monoclinic PbGeS₂ in P2₁/m by HSE06 hybrid DFT → calculated E_g^dir 1.96 eV, calculated band-gap energy (incl. SOC) 1.37 eV
orthorhombic CdSbBr in Cmcm by rev-vdW-DF2 → sliding barrier ΔE_slide 6.80 meV/Å², sliding energy barrier (higher value if there are two interlayer gaps) 6.80 meV/Å²
delta-Ni₂Si by r2SCAN meta-GGA → atomic volume 11 Å^3/atom; vs experiment: volume = 10.92 Å³/atom (diffraction)
hexagonal ScGaO₃ in P6₃cm by HSE06 hybrid DFT → calculated E_g^dir 5.07 eV, calculated band-gap energy (incl. SOC) 4.95 eV
orthorhombic Ge₂Te₂Se in Cmc2₁ by r²SCAN+rVV10 → Wulff shape elongation 1.04, particle flatness (Wulff model) 1.053, Wulff area fraction of the main facet family 25 %, average surface energy γ_avg of the Wulff particle 0.32 J/m^2, 5 nm particle formation energy 0.016 eV/atom, ECS sphericity 0.92
tetragonal SrPt₂Zn₄(100) surface in P4₂/mnm by r2SCAN meta-GGA → work function φ 2.6 eV
tetragonal BaSr₃Ti₄O₁₂ in P4/mmm by r²SCAN+U → Wulff shape elongation 1, particle flatness (Wulff model) 1.07, Wulff area fraction of the main facet family 29 %, average surface energy γ_avg of the Wulff particle 1.26 J/m^2, 5 nm particle formation energy -3.319 eV/atom, ECS sphericity 0.92
Ca2Mo3O8 in P-1 by r²SCAN+U → shear modulus G 48 GPa, modulus of elasticity 129 GPa
tetragonal Os₃AlSi₂ in P4/mmm by r2SCAN meta-GGA → E_f -0.4 eV/atom
tetragonal Y₂Mn₃RuGe₄(102) surface in P4̄m2 by r2SCAN meta-GGA → γ_surf 1.3 J/m^2
Ni3In in P63/mmc, (10-10) surface by RPBE → E_ads(H) from RPBE -0.43 eV
orthorhombic TaMoO₄ in Cmmm, Vac(Mo)[0] by r²SCAN+U → ΔM_tot per vacancy 0.00 μB